Crystal & Space group & Case & Method & Remark & Result & measured \\
\hline
Mo$_{2}$Ru & Fm$\bar{3}$m, No. 225 & - & SevenNet-l3i5 (machine-learned potential) & - & volume per atom 18.4 A^3/atom & - \\
ordered GaSe$_{0.625}$S$_{0.375}$ & P3m1, No. 156 & - & PBE+D3(BJ) & - & unit cell dimension a 3.706 angstrom; c lattice constant 31.37 angstrom; calculated density 4.667 g/cm3; average nearest-neighbor distance 2.421 angstrom; minimum first-shell coordination distance d$_{min}$ of Ga 2.375 angstrom; maximum first-shell Ga–neighbour separation r$_{max}$ 2.457 angstrom & - \\
AgCl$_{2}$Cu & R$\bar{3}$m, No. 166 & under 8 GPa pressure & GFN1-xTB (tight binding) & - & volume per atom 17.2 A^3/atom & - \\
trigonal EuSnN2 & P3m1 & (0001)-plane biaxial strain: +0.8% & DFT-PBE & doubtful & spin polarization around the Fermi energy 88.38 % & - \\
Bi2FeAlO6 & R3, #146 & - & DFT-HSE06 & - & maximum local spin moment 4.196 μB & - \\
BInLi$_{3}$ & Pm$\bar{3}$m, No. 221 & - & MACE-MPA-0 (machine-learned potential) & - & G$_{H}$ 16.34 GPa; Young's modulus (Voigt–Reuss–Hill average) 41.19 GPa; elastic constant C$_{11}$ 82.76 GPa; elastic constant C$_{12}$ 1.61 GPa; elastic constant C$_{44}$ 7.93 GPa; Poisson's ratio (Voigt–Reuss–Hill average) 0.260 & - \\
CNb$_{2}$Ni$_{2}$Ti$_{2}$ & I$\bar{4}$m2, No. 119 & - & DFT-PBE & - & unit cell dimension a 8.209 angstrom; c lattice constant 11.49 angstrom & - \\
Mg$_{4}$SSe$_{2}$Te & Pm, No. 6 & - & PET-OMat-S (machine-learned potential) & - & bulk modulus B 43 GPa & - \\
Al$_{3}$AsPSb & P3m1, No. 156 & - & DFT-r2SCAN & - & unit cell dimension a 4.080 angstrom; c lattice constant 10.04 angstrom; calculated density 3.542 g/cm3; average nearest-neighbor distance 2.450 angstrom; minimum first-shell coordination distance d$_{min}$ of Al 2.375 angstrom; maximum first-shell Al–neighbour separation r$_{max}$ 2.659 angstrom & - \\
HfN$_{6}$Ti$_{3}$Zr$_{2}$ & Cm, No. 8 & - & MACE-MPA-0 (machine-learned potential) & - & lowest zone-center optical phonon frequency (negative if imaginary) 109.5 cm-1 & - \\
ordered AlAs$_{0.5}$Sb$_{0.5}$ & P$\bar{4}$m2, No. 115 & - & DFT-PBE & without LO-TO splitting & maximum zone-center phonon frequency (no LO-TO splitting) 347 cm-1 & - \\
NbOTe & Pmn21 & at 20 GPa & DFT-PBEsol & - & volume per atom 15.5 A^3/atom & - \\
SSeSn & C2/m, No. 12 & under uniaxial strain of -1% in the [010] direction & r2SCAN+rVV10 & doubtful & reciprocal of the direction-averaged inverse hole effective mass 0.398 m0 & - \\
lithium oxide & Fm$\bar{3}$m, No. 225 & under biaxial strain of -2% in the (111) plane & DFT-r2SCAN & - & volume per atom 7.7 A^3/atom & unstrained Li2O (Fm-3m): volume 8.26 Å³/atom (diffraction) \\
Au$_{3}$Zn & Pm$\bar{3}$m, No. 221 & - & optB88-vdW & - & density of states N(E) averaged over approximately E$_{F}$ ± 0.2 eV 0.312 states/eV per atom; ⟨v$_{F}$⟩ 10.57 10⁵ m/s; G$_{H}$ 21.17 GPa; Young's modulus (Voigt–Reuss–Hill average) 60.43 GPa; elastic constant C$_{11}$ 149.8 GPa; elastic constant C$_{12}$ 131.8 GPa & - \\
Al$_{2}$NP & P3m1, No. 156 & under biaxial strain of -1.2% in the (0001) plane & RPBE & - & energy relative to the unstrained structure 3.333 meV/atom; average of the two in-plane principal stresses (tension taken as positive) -2.798 GPa & - \\
Ir3Ge7-type molybdenum antimonide & - & under 2 GPa pressure & DFT-r2SCAN & - & computed E$_{gap}$ 0.00 eV & - \\
ordered Mg$_{0.4}$Zn$_{0.6}$O & Cm, No. 8 & under biaxial strain of -1.5% in the (001) plane & SevenNet-0 (machine-learned potential) & - & volume per atom 12.2 A^3/atom & - \\
AlCu$_{2}$GaO$_{4}$ & P$\bar{3}$m1, No. 164 & - & DFT-PBE & - & computed lowest direct bandgap 2.160 eV & - \\
BBe$_{2}$F$_{2}$NaO$_{3}$ & R32, No. 155 & - & revPBE+D3(BJ) & doubtful: it includes the strain energy of another functional's geometry & enthalpy of formation -2.69 eV per atom & - \\
Ag$_{2}$H$_{6}$Li & P321, No. 150 & (10$\bar{1}$0) in-plane biaxial strain of +3%, no out-of-plane cell relaxation & DFT-PBEsol & - & density of states N(E) averaged over approximately E$_{F}$ ± 0.2 eV 0.113 states/eV per atom; energy relative to the unstrained structure 4.250 meV/atom; average of the two in-plane principal stresses (tension taken as positive) 2.811 GPa & - \\
B2 rubidium bromide & - & - & DFT-PBE & - & electron effective mass 0.33 m0 & - \\
CaB6 & Pm-3m & +0.8% biaxial strain in the (110) plane & DFT-HSE06 & doubtful: it includes the strain energy of another functional's geometry & energy relative to the unstrained structure 1.603 meV/atom & - \\
ordered Zr$_{0.5}$Ti$_{0.5}$O$_{2}$ & Cmmm, No. 65 & under biaxial strain of -1% in the (001) plane & DFT-PBEsol & doubtful & electron effective mass 0.93 m0 & - \\
La$_{2}$LuO$_{6}$Y & P3m1, No. 156 & under biaxial strain of -0.75% in the (0001) plane & DFT-PBEsol & - & unit cell dimension a 3.727 angstrom; c lattice constant 11.87 angstrom; calculated density 7.420 g/cm3; average nearest-neighbor distance 2.278 angstrom; minimum first-shell coordination distance d$_{min}$ of Lu 2.128 angstrom; maximum first-shell Lu–neighbour separation r$_{max}$ 2.186 angstrom & - \\
Mo$_{3}$S$_{6}$Se$_{2}$W & P3m1, No. 156 & under biaxial strain of +1% in the (0001) plane & PET-OMAD-S+D3(BJ) (machine-learned potential) & - & energy relative to the unstrained structure 2.978 meV/atom; average of the two in-plane principal stresses (tension taken as positive) 2.788 GPa & - \\
δ1-molybdenum mononitride & - & - & PET-OMAD-S (machine-learned potential) & - & volume per atom 9.9 A^3/atom & MoN (P63mc): volume 10.01 Å³/atom (diffraction) \\
gallium & Fmmm, No. 69 & - & PBE+D3(BJ) & - & volume per atom 18.6 A^3/atom & Ga (Cmcm): volume 18.68 Å³/atom (257 K, diffraction) \\
AlAsPdTi & Pmn2$_{1}$, No. 31 & under uniaxial strain of +0.8% in the [010] direction & PET-MAD-S 1.6 (machine-learned potential) & - & volume per atom 17.1 A^3/atom & - \\
BeCdSeTe & P3m1, No. 156 & - & DFT-PBE & - & enthalpy of formation -0.36 eV per atom & - \\
ordered W$_{0.875}$Mo$_{0.125}$ & C2/m, No. 12 & under biaxial strain of +2.4% in the (001) plane & DFT-r2SCAN & - & volume per atom 16.3 A^3/atom & - \\
germanium carbide & P6$_{3}$mc, No. 186 & at the lattice parameters of SiC & DFT-PBEsol & doubtful; without LO-TO splitting & maximum zone-center phonon frequency (no LO-TO splitting) 901 cm-1 & - \\